DFT results

* CuAu3 (space group Pm-3m): EAM (force field) bulk modulus 157 GPa
* Sn5Si7 (space group P3m1): optB88-vdW (remark: doubtful: it includes the strain energy of another functional's geometry) formation energy 0.19 eV/atom
* Hf3ZrCN3 (space group R3m), -0.5% uniaxial strain along [0001]: DFT-LDA volume 11.5 Å³/atom
* GaB6P7 (space group R3m): DFT (PBE) (remark: doubtful) density of states within about 0.4 eV of the Fermi level 0.075 states/eV per atom
* CaBe2Ge2-type SrPt2As2, -3% biaxial strain in the (001) plane: MACE-MPA-0 (machine-learned potential) energy relative to the unstrained cell 10.86 meV/atom, mean in-plane stress, positive in tension -2.868 GPa
* LaBiAl2O6 (space group P4/mmm): DFT (PBEsol) (remark: without LO-TO splitting) highest zone-center phonon 748 cm-1
* Ti5CN4 (space group C2/m): DFT (r2SCAN) computed band gap 0.00 eV
* ordered In0.5Al0.5N (space group Pna21), +1% uniaxial strain along [010]: DFT (r2SCAN) electron effective mass 0.22 m_e
* Hf3Ta3C4 (space group P-3m1), at 5 GPa: DFT (PBEsol) density of states within about 0.2 eV of the Fermi level 0.437 states/eV per atom
* ordered In0.4Ga0.4Al0.2P (space group R3m): SCAN volume 22.3 Å³/atom
* defect chalcopyrite cadmium gallium selenide, +1.5% biaxial strain in the (110) plane: PBE+D3 electron effective mass 0.14 m_e [expt.: unstrained CdGa2Se4 (I-4): electron mass 0.14 m_e (single crystal, 13 K, analysis of measured exciton spectra)]
* Hf2TiGeO8 (space group P2), +1.5% uniaxial strain along [001]: DFT (r2SCAN) volume 12.4 Å³/atom
* CoCd2 (space group Fddd): DFT (PBE) density of states within about 0.4 eV of the Fermi level 0.631 states/eV per atom, spin polarisation near the Fermi level -38.46 %, largest spin moment on one atom 1.206 μB
* cubic double perovskite ScPb2TaO6: DFT (PBE) computed smallest direct gap 2.593 eV
* InAl3N2P2 (space group Pm), on the lattice of GaAl3N2P2: DFT (PBEsol) computed smallest direct gap 0.156 eV
* LuScO3 (lutetium scandate) (space group I4/mcm): DFT-LDA computed band gap 2.55 eV
* 4H-silicon carbide (space group P63mc), started as P63mc: r2SCAN+D4 energy relative to the R3m structure -0.53 meV/atom
* GeSSe (space group P3m1): PBE+D3(BJ) (remark: doubtful) elastic constant C11 129.8 GPa, Poisson's ratio (Hill average) 0.258
* Sc5PtSb3 (space group P63/mcm), +3% biaxial strain in the (0001) plane: DFT (PBE) strain normal to the (0001) plane -1.780 %
* WTaS2Te2, 2D form: DFT (PBEsol) lowest optical phonon at the zone centre (negative if imaginary) 76.76 cm⁻¹
* Ti2SiGe (space group Pmmm): DFT (PBEsol) density of states within about 0.2 eV of the Fermi level 0.592 states/eV per atom
* BaSrRu2O6 (space group P4/mmm): DFT (PBEsol) density of states within about 0.2 eV of the Fermi level 0.515 states/eV per atom, spin polarisation near the Fermi level 4.00 %, largest spin moment on one atom 0.969 μB
* SnHfSi2O8 (space group Imm2): DFT (PBEsol) volume 10.1 Å³/atom
* Ba2MnFeO6 (space group P4/mmm), +3% biaxial strain in the (001) plane: hybrid DFT (HSE06) largest spin moment on one atom 3.456 μB